hybrid DFT (HSE06) run on InZnY2 [P4/mmm], uniaxially strained by +2.4% along [001], zero transverse strain (remark: without LO-TO splitting) finished: highest zone-center phonon frequency = 146 cm-1
MS0 run on H4PbNCl3 [R3], pressure: 12 GPa finished: volume = 14.2 Å³/atom
optB88-vdW run on ZrSnGe2O8 [Imm2] finished: calculated smallest direct gap = 1.723 eV
DFT (r2SCAN) run on AgH3NI [P2_1/m] finished: highest zone-centre vibration of the computed cell = 3522 cm⁻¹
TASK run on WRe2O8 [P-3m1] finished: density of states within about 0.4 eV of the Fermi level = 0.340 states/eV per atom
DFT (PBEsol) run on Au3V [P4/mmm] (remark: not the ground state; doubtful) finished: volume = 16.0 Å³/atom
DFT (r2SCAN) run on ordered MoTa0.5Nb0.5C2 [Pmmm] finished: density = 9.897 g/cm³, mean distance to the nearest neighbour = 2.194 Å, lattice constant a = 3.128 Å, lattice constant b = 4.418 Å, lattice constant c = 6.239 Å, mean distance from the Mo site to its 6 nearest neighbours = 2.209 Å
hybrid DFT (HSE06) run on ordered FrRb3Te0.5Se1.5 [Fmm2] finished: hole mass (harmonic mean over directions) = 1.860 m_e, energy of mixing from FrRb3Te2 and FrRb3Se2 in the P-4m2 structure = 5.254 meV/atom
DFT (PBEsol) run on Ga2CuAgTe3S [Cm] finished: lowest optical phonon at the zone centre (negative if imaginary) = 41.59 cm⁻¹
DFT (PBEsol) run on AlZnB4 [Immm] (remark: without LO-TO splitting) finished: highest zone-center phonon frequency = 927 cm-1
GAM run on Ni2CoPt6Zn3 [C2/m], using the Mg3Pt6CoNi2 cell parameters (remark: doubtful: it relaxed to a cell whose proportions differ from the given one's by over 8%) finished: calculated band gap = 0.00 eV
DFT-LDA run on K2PtCl4 [P4/mmm] finished: volume = 25.9 Å³/atom; vs measured: volume 29.23 Å³/atom (diffraction)
DFT (r2SCAN) run on InSc2Y3N6 [C2/m], +3.6% [010] uniaxial strain (remark: without LO-TO splitting) finished: highest zone-center phonon frequency = 615 cm-1
mTASK run on TiSe2 [P4_2/mnm] finished: density of states within about 0.2 eV of the Fermi level = 0.067 states/eV per atom
DFT (r2SCAN) run on ZnSr2 [I4/mcm] finished: phonon-limited resistivity at 300 K = 48.2 μΩ cm
rVV10 run on Te2AsPSe [C2/m] finished: bulk modulus = 38 GPa
DD-RSH-CAM run on GaSeCl [P2_1/m] finished: calculated smallest direct gap = 4.520 eV
LDA+U run on FeKO6Cl [P312] finished: volume = 12.1 Å³/atom
DFT (r2SCAN) run on AgCs5O2Te [P4/mmm] finished: formation energy = -1.13 eV/atom
DFT (r2SCAN) run on rock-salt SrO [Fm-3m], +2.4% shear strain between [001] and [110] finished: mean distance to the nearest neighbour = 2.585 Å, shortest distance from Sr to its first shell of neighbours = 2.585 Å, longest distance from Sr to its first shell of neighbours = 2.585 Å
DFT (PBEsol) run on GaRbH4 [F-43m], biaxially strained by -0.5% in the (111) plane finished: volume = 16.9 Å³/atom
HSE12 run on D019 SnFe3, +0.5% [1-100] uniaxial strain finished: net magnetic moment = 2.24 μB/atom; vs measured: unstrained SnFe3 (P63/mmc): saturation moment per atom 1.7 μB (single crystal, 2 K, SQUID magnetometry)
hybrid DFT (HSE06) run on ordered AlP0.25As0.25Sb0.5 [R3m] finished: calculated band gap = 1.22 eV
DFT (r2SCAN) run on Ta2Ru3VN6 [P-6m2], on the lattice of Ta2Nb3VN6 finished: mean distance to the nearest neighbour = 2.074 Å, mean distance from the Ru site to its 6 nearest neighbours = 2.252 Å
PBEsol+SOC run on TiRuPdGa [I-4m2] finished: density of states within about 0.2 eV of the Fermi level = 0.325 states/eV per atom, mean Fermi velocity = 5.410 10⁵ m/s
DFT (PBEsol) run on ordered Mg0.4Cd0.2Zn0.4Te [R3m] finished: volume = 31.3 Å³/atom
AM05 run on Al3BP3Sb [P3m1] finished: density of states within about 0.2 eV of the Fermi level = 0.153 states/eV per atom
PET-OMat-S (machine-learned potential) run on ZnCsSb [R3m] finished: lowest optical phonon at the zone centre (negative if imaginary) = 37.30 cm⁻¹
hybrid DFT (HSE06) run on Pd5ZnSe [P4/mmm] finished: volume = 15.6 Å³/atom
HISS run on ScGe [Pnma] finished: density of states within about 0.2 eV of the Fermi level = 0.330 states/eV per atom
MACE-MPA-0 (machine-learned potential) run on Sn5S2SeTe2 [C2/m] finished: bulk modulus = 45 GPa
DFT (PBEsol) run on AlNaS2 [P-3m1] finished: shear modulus (Hill average) = 39.17 GPa, Young's modulus (Hill average) = 97.26 GPa, elastic constant C11 = 139.9 GPa, elastic constant C12 = 43.42 GPa, elastic constant C13 = 21.87 GPa